DFT results

optB86b-vdW run on cubic LiLuNiGe in F-43m finished: volume = 14.8 Å³ per atom
DFT (PBEsol) run on rhombohedral HgIn4As4S in R3m finished: volume = 27.8 Å³ per atom
r2SCAN+D3(BJ) run on monoclinic potassium tetratitanate in C2/m, at 8 GPa finished: theoretical band gap = 3.66 eV [expt.: K2Ti4O9 (C2/m) at ambient pressure: band gap = 3.54 eV (optical absorption edge)]
r2SCAN meta-GGA run on Ta3TiRh4Cu16 in P-43m finished: theoretical band gap = 0.00 eV
rigid-ion Morse (force field) run on rock-salt BaO in Fm-3m, +4.5% shear strain between [001] and [110] finished: energy relative to the unstrained cell = 2.253 meV/atom, shear stress = 0.772 GPa
SevenNet-0 (machine-learned potential) run on manganese aluminum boride MAB phase, -2.4% biaxial strain in the (100) plane finished: volume = 9.0 Å³ per atom [expt.: unstrained Mn2AlB2 (Cmmm): volume = 9.35 Å³/atom (diffraction)]
vdW-DF-C09 run on Ga2S2ClI in Pmm2 finished: mean electron effective mass = 0.80 electron masses
PET-OMAD-S+D3(BJ) (machine-learned potential) run on orthorhombic ordered Mg0.4Hg0.6Se0.2S0.2Te0.6 in C2221 finished: volume = 29.7 Å³ per atom
SCAN run on tetragonal ordered AlP0.2Sb0.8 in I-4, at 4.5 GPa finished: hole mass (harmonic mean over directions) = 0.270 m_e
AM05 run on monoclinic ordered SrNi2Mg1.5Zn1.5 in P2/m finished: density of states within about 0.4 eV of the Fermi level = 0.532 states/eV per atom, energy relative to the Cmmm order = -21.25 meV/atom
DFT-LDA run on tetragonal Sc5RhZn4 in P4/mmm finished: density of states within about 0.2 eV of the Fermi level = 0.893 states/eV per atom
HSE06+D3 run on triclinic C6H12N2S4 in P-1 finished: theoretical band gap = 1.45 eV